First-principles data

At the rev-vdW-DF2 level, cesium manganese tribromide [P63/mmc] shows a rigidity modulus μ of the isotropic aggregate of 8.20 GPa, a tensile modulus (isotropic) of 21.2 GPa, a Poisson coefficient ν in the isotropic approximation of 0.296, a stiffness matrix element C11 of 31.8 GPa, a stiffness matrix element C12 of 11.0 GPa and a stiffness matrix element C13 of 7.3 GPa.
According to vdW-DF2, NdGaO3 [Pnma] has an a of 5.747 angstrom, a cell parameter along the b axis of 7.944 angstrom and a c-axis lattice parameter of 5.569 angstrom. In the lab, it shows a = 5.498 Å (295 K, X-ray Bond method, on the paper's own axes).
According to DFT-r2SCAN, dipotassium dimolybdate [P-1] (at the r2SCAN+rVV10 geometry) (remark: of the electrons alone, at long wavelengths) has an index of refraction (n) of 1.80 and a n_max − n_min of 0.229.
At the DFT-PBEsol level, permingeatite (Cu3SbSe4) shows an a of 5.626 angstrom and a c-axis lattice parameter of 11.200 angstrom. As measured, it has a = 5.654 Å.
According to r2SCAN with independent particles and r2SCAN's gap, α-BiB3O6 [C2] (on the r2SCAN structure) has an electronic dielectric constant of 3.45. In the lab, it shows an electronic permittivity of 2.9 (monoclinic, single crystal, along b, 300 K, polarized IR reflectivity).
According to DFT-r2SCAN, W5Si3-type pentavanadium trisilicide has an a of 9.350 angstrom and a c-axis lattice parameter of 4.698 angstrom. In the lab, V5Si3 (I4/mcm) shows a = 9.428, c = 4.755 Å (tetragonal).
At the revTPSS level, rock-salt niobium(IV) carbide shows a formation enthalpy of -0.7 eV per atom. When NbC (Fm-3m) is measured, the formation enthalpy is -140.6 kJ/mol, or -0.7286 eV/atom (face-centred cubic).
According to SCAN, the cesium palladium selenide Cs2PdSe8 [I41/acd] has a cell volume per atom of 34 Å3/atom.
At the r2SCAN0 level, rock-salt manganese monosulfide shows an a of 5.218 angstrom. As measured, it has a = 5.22 Å.
According to r2SCAN0, the cesium erbium zinc telluride CsErZnTe3 [Cmcm] (remark: 4f levels left out) has a calculated VBM–CBM gap of 3.0 eV. In the lab, it shows a band gap of 2.12 eV (orthorhombic, approximate).
According to r2SCANh, EuF3 [Pnma] has a m_spin(Eu) of 5.90 Bohr magnetons.
At the DFT-PBE level, the manganese zinc arsenide Mn2ZnAs2 [P-3m1] shows a m_spin(Mn) of 3.29 Bohr magnetons.
At the r2SCAN, corrected for spin-orbit coupling level, silver gallium ditelluride [I-42d] shows a formation enthalpy of -0.3 eV per atom. As measured, it has a formation enthalpy of -119.6 kJ/mol (298 K, EMF).
At the DFT-r2SCAN level, the strontium niobium oxide Sr5Nb4O15 [P-3c1] shows an ε(0) of 65. When it is measured, the static permittivity is 45.2 (powder, microwave dielectric resonator).
According to optB88-vdW, blue bronze K3Mo10O30 has a cell volume per atom of 14 Å3/atom. As measured, it has a volume of 14.08 Å³/atom (diffraction).
According to r2SCAN0, lacunar spinel GaNb4S8 has a magnetization M of 0.4 μB per atom.
At the RPBE level, SrHI3O9 [P21/c] (remark: it relaxed far from the starting structure) shows an a of 7.530 angstrom, a cell parameter along the b axis of 17.236 angstrom, a c-axis lattice parameter of 7.816 angstrom and a β of 91.87 degrees.
At the vdW-DF-cx level, C15 ZrFe2 shows a m_spin(Zr) of 0.34 Bohr magnetons and a m_spin(Fe) of 1.79 Bohr magnetons. As measured, it has an ordered moment of 0.32 μB (for Zr, opposite to the moments of iron, at 4.2 K, by polarised neutron diffraction, on a single crystal) and an ordered moment of 1.56 μB (MgCu2 type, for Fe).
At the DFT-r2SCAN level, intermetallic HoRh [Pm-3m] shows an a of 3.380 angstrom. As measured, it has a = 3.387 Å (CsCl type).
According to r2SCANh, Th3P4-type La3Se4 has a magnetization M of 0.0 μB per atom.
At the BEEF-vdW level, zinc-blende CdTe [F-43m] shows a compression modulus of 32 GPa. In experiments on CdTe (F-43m), the bulk modulus is 42.4 GPa.
According to DFT-PBEsol, the thallium niobium sulfide Tl4Nb2S11 [P-1] has an a of 7.668 angstrom, a cell parameter along the b axis of 8.811 angstrom, a c-axis lattice parameter of 13.143 angstrom, a unit cell angle ∠(b, c) of 72.95 degrees, a β of 88.91 degrees and a unit cell angle ∠(a, b) of 85.95 degrees.
At the r2SCAN+D4 level, D019 lanthanum trialuminide shows an a of 6.704 angstrom and a c-axis lattice parameter of 4.558 angstrom. As measured, it has a = 6.662, c = 4.609 Å (hexagonal, Mg3Cd type).
At the PET-OMATPES (a learned potential that was trained on r2SCAN), at its own relaxed structure and not DFT's level, pyrophanite (manganese(II) titanate) shows a formation enthalpy of -2.8 eV per atom. As measured, MnTiO3 (R-3) has a formation enthalpy of -1360.1 kJ/mol (pyrophanite, 298.15 K).
At the DFT-PBE level, BiSbTeSe2 [R3m] shows an electronic dielectric constant of 19.7. Experimentally, BiSbTeSe2 (alloy, R-3m) has an electronic permittivity of 35 (in the basal plane, infrared reflectance and interference fringes).
At the G₀W₀@PBE level, scheelite-type BaMoO4 [I41/a] (on the r2SCAN structure) shows a calculated VBM–CBM gap of 6.5 eV. When it is measured, the optical gap is 4.3 eV (scheelite, powder, solid-state synthesis at 900 C, crystallite size 154 nm, UV-Vis absorption).
At the revPBE+D3 level, intermetallic Ce3Al [P63/mmc] shows a m_spin(Ce) of 0.00 Bohr magnetons.
According to RPBE, KOs2O6 [Fd-3m] has a P-wave velocity of 6.02 km/s, a transverse sound velocity of 3.53 km/s and a θ_Debye of 471 K. As measured, it has a Debye temperature of 280 K (β-pyrochlore).
According to r2SCAN with independent particles and G0W0's gap, at 589 nm, Bi12GeO20 [I23] (single point on the r2SCAN geometry) has an index of refraction (n) of 2.38 and a n_max − n_min of 0.000. Experimentally, it has a refractive index of 2.54 (single crystal, at 660 nm).
At the B3LYP level, terbium tetraboride [P4/mbm] shows a cell volume per atom of 10 Å3/atom. When it is measured, the volume is 10.25 Å³/atom (diffraction).
According to vdW-DF3-opt2, the sodium zinc tin sulfide Na2ZnSn2S6 [Fdd2] has a cell volume per atom of 25 Å3/atom. Measurements on it find a volume of 25.28 Å³/atom (293 K, diffraction).
At the DFT-PBE level, calciotantite (CaTa4O11) shows an a of 6.274 angstrom and a c-axis lattice parameter of 12.373 angstrom. Experiment gives it a = 6.23, c = 12.22 Å (calciotantite).